* In₅As₄Sb (I-4): revM06 calculated direct gap Eg,dir 1.563 eV
* Al₆P₅As (C222), +2.4% uniaxial strain along [010]: HSE06 calculated direct gap Eg,dir 2.140 eV
* Ba2ScTaO6 (P4/mmm): PBEsol calculated direct gap Eg,dir 2.834 eV; vs experimental value: Ba2ScTaO6 (Fm-3m): band gap 4.66 eV (powder, diffuse reflectance)
* cadmium zinc sulfide (Cd₇ZnS₈) (P3m1), on the lattice of Cd7ZnSe8: r²SCAN calculated direct gap Eg,dir 1.307 eV